We ran HSE06 on Y3PtZn2 (space group P-3m1) (on the lattice of Sc3PtZn2) and found that its calculated band gap is 0.00 eV.
When rhombohedral B<sub>5</sub>N<sub>2</sub>As<sub>3</sub> (space group R3m) is calculated with HSE06 (remark: doubtful), the calculated band gap is 0.44 eV.
We ran DSH on orthorhombic CaSO<sub>4</sub> (space group Cmcm) and found that its calculated band gap is 10.20 eV.
We ran TPSS on orthorhombic MgZnO<sub>2</sub> (space group Pmmn) and found that its calculated band gap is 2.46 eV. Experiment gives Mg0.5Zn0.5O (alloy) a band gap of 4.5 eV (film, metastable solid solution).
We ran HSE06 on cubic Cs<sub>2</sub>RbAsF<sub>6</sub> (space group Fm-3m) (-0.8% [110] uniaxial strain) and found that its calculated band gap is 5.74 eV.
When monoclinic Rb<sub>2</sub>LuScS<sub>4</sub> (space group P2/m) is calculated with HSE06, the calculated band gap is 2.96 eV.
When monoclinic B<sub>3</sub>PAsSb (space group Cm) (-0.8% [100] uniaxial strain) is calculated with r2SCAN, the calculated band gap is 0.85 eV.
We ran HLE17 on MgZn2Se3 (space group Pmn21) and found that its calculated band gap is 2.61 eV.
When cubic TaNiSi (space group F-43m) ((001) in-plane biaxial strain of +2%, no out-of-plane cell relaxation) is calculated with HISS, the calculated band gap is 0.00 eV.
We ran WC on monoclinic CuHg<sub>2</sub>InSe<sub>4</sub> (space group Cm) and found that its calculated band gap is 0.00 eV.
We ran HSE06 on orthorhombic HfTaPt<sub>4</sub> (space group Pmmm) and found that its calculated band gap is 0.00 eV.
We ran WC on CdSe (space group R3m) and found that its calculated band gap is 0.63 eV. When CdSe (P63mc) is measured, the band gap is 1.7 eV (300 K).
When orthorhombic Cu<sub>2</sub>ZnSnSe<sub>2</sub>S<sub>2</sub> (space group Pmn2<sub>1</sub>) is calculated with HSE06, the calculated band gap is 0.89 eV.
We ran HSE06 on rhombohedral Na<sub>2</sub>TlInF<sub>6</sub> (space group R3) and found that its calculated band gap is 5.24 eV.
When tetragonal Mg<sub>2</sub>SiSn (space group I4/mmm) is calculated with HISS+SOC, the calculated band gap is 0.00 eV.
When rhombohedral PdPt<sub>2</sub>Bi<sub>2</sub> (space group R-3m) is calculated with HSE06, the calculated band gap is 0.00 eV.
We ran HSE06 on orthorhombic WP (+1.5% isotropic strain within the (001) plane) and found that its calculated band gap is 0.00 eV. As measured, unstrained WP (B31, Pnma) has a band gap of 0 eV (a metal, no gap).
We ran r2SCAN on geikielite (MgTiO<sub>3</sub>) and found that its calculated band gap is 4.06 eV. In experiments on it, the band gap is 3.7 eV (geikielite).
We ran PBEsol on monoclinic Hf<sub>2</sub>TaNbC<sub>4</sub> (space group P2/m) (with the lattice vectors of Ti<sub>2</sub>TaNbC<sub>4</sub>) and found that its calculated band gap is 0.00 eV.
When tetragonal ZrCdGa<sub>2</sub> (space group P4/mmm) is calculated with MS2, the calculated band gap is 0.00 eV.
When monoclinic TiAl<sub>5</sub> (space group C2/m) is calculated with PBEsol+DMFT, the calculated band gap is 0.00 eV.
When delafossite AgAlO<sub>2</sub> (space group R-3m) (-2.25% [1-100] uniaxial strain) is calculated with mTASK, the calculated band gap is 2.20 eV. In experiments on unstrained AgAlO2 (R-3m), the optical gap is 3.6 eV (powder, diffuse reflectance).
When monoclinic Ca<sub>3</sub>Sn<sub>2</sub>PbTe<sub>6</sub> (space group C2/m) is calculated with DD-r2SCANH+SOC, the calculated band gap is 0.20 eV.
We ran PBEsol on SnGeO4 (space group I-4m2) (at 5 GPa) and found that its calculated band gap is 1.49 eV.